Simulation summary

With HSE06, we obtain for O8Sm2Sr5 in P-3m1 (remark: 4f levels left out) a theoretical smallest valence-to-conduction band separation at the same k-point of 5.03 eV.
With r²SCAN, we obtain for HfPtSn in F-43m a shear modulus of elasticity of 74 GPa and a Young's modulus of 190 GPa.
With r2SCAN+rVV10, we obtain for AlP in P-3m1 a net magnetic moment μ of 0.00 μB/atom.
With PBE, we obtain for Mg2Pt in P-3m1 a ρ of 7.86 g/cm³, a decomposition energy ΔE_d (compound minus competing phases) of 116 meV atom⁻¹, a cohesive energy (E_coh) of 3.43 eV/atom and a density of states at the Fermi energy of 0.29 per eV per atom.
Calculations on BaSrI4 in P2/m with r2SCAN+rVV10 yield a formation energy of -1.96 eV/atom.
With HSE06, we obtain for MgPo in F-43m a theoretical smallest valence-to-conduction band separation at the same k-point of 1.88 eV.
With r²SCAN, we obtain for Ta2WRu in Fm-3m a ρ of 16.56 g/cm³, a cohesive energy (E_coh) of 7.87 eV/atom and a density of states at the Fermi energy of 0.25 per eV per atom.
Calculations on CsCl-type CaHg in Pm-3m with PBE yield a theoretical band gap of 0.00 eV. When it is measured, the band gap is 0 eV (B2 (CsCl type), a metal, no gap).
Calculations on Na2ZrF6 in P-31m with r²SCAN yield a high-frequency dielectric constant ε_∞ (r2SCAN) of 2.03.
With r²SCAN, we obtain for Ca2MnAlAsO3 in P4/nmm a net magnetic moment μ of 0.00 μB/atom.
Calculations on Au15Cs2Mn2 in R-3m with r²SCAN yield a formation energy of -0.09 eV/atom.
With HSE06, we obtain for GeN2Zn in Pmc21 a decomposition energy ΔE_d (compound minus competing phases) of 27 meV atom⁻¹.
With DFT (HSE06), we obtain for FeTaO4 in I41md a HSE06 generalized Kohn–Sham gap underlying the G₀W₀ calculation of 3.49 eV.
With r²SCAN, we obtain for Ni4Sb4Th3 in I-42m an atomic volume of 24.5 A^3/atom.
Calculations on EuHfO3 in Pnma with PBEsol yield a Hubbard-I f-to-conduction-band excitation energy of 2.7 eV.
Calculations on Cl3Lu2N in C2/c with PBE yield a ρ of 5.56 g/cm³, a decomposition energy ΔE_d (compound minus competing phases) of 37 meV atom⁻¹ and a cohesive energy (E_coh) of 5.06 eV/atom.
With r²SCAN, we obtain for 2H-MoTe2 a bulk modulus B_0 of 27 GPa. When it is measured, the bulk modulus is 39.41 GPa (powder, synchrotron X-ray diffraction in a diamond anvil cell).
With r²SCAN, we obtain for O3SrTc in Pnma a largest atom-resolved magnetic moment of 1.50 μB, a net magnetization of 0.00 T and a FM stabilisation energy against the most favourable competing order of -349 meV per magnetic atom. Experimentally, O3SrTc (Pnma) has an ordered moment of 1.9 μB (perovskite, powder, for Tc, earlier experiment).
With r2SCAN+rVV10, we obtain for AgBrCuI in P63mc a net magnetic moment μ of 0.00 μB/atom.
With HSEsol, we obtain for HgSe2Th in Amm2 a theoretical band gap of 0.00 eV.
With r2SCAN+rVV10, we obtain for Mn3NiN in P21/m a largest atom-resolved magnetic moment of 3.60 μB, a net magnetization of 0.00 T, an unsigned degree of spin polarisation at E_F of 0.0 % and a FM stabilisation energy against the most favourable competing order of -162.9 meV per magnetic atom.
With PBE, we obtain for BeO2Zn in P41212 a ρ of 4.59 g/cm³ and a cohesive energy (E_coh) of 4.80 eV/atom.
With r²SCAN, we obtain for Co5Fe3Si6 in P-1 a formation energy of -0.35 eV/atom.
With r²SCAN, we obtain for EuIrSb in I41md a ρ of 10.20 g/cm³, a decomposition energy ΔE_d (compound minus competing phases) of 77 meV atom⁻¹, a cohesive energy (E_coh) of 4.69 eV/atom and a density of states at the Fermi energy of 0.94 per eV per atom.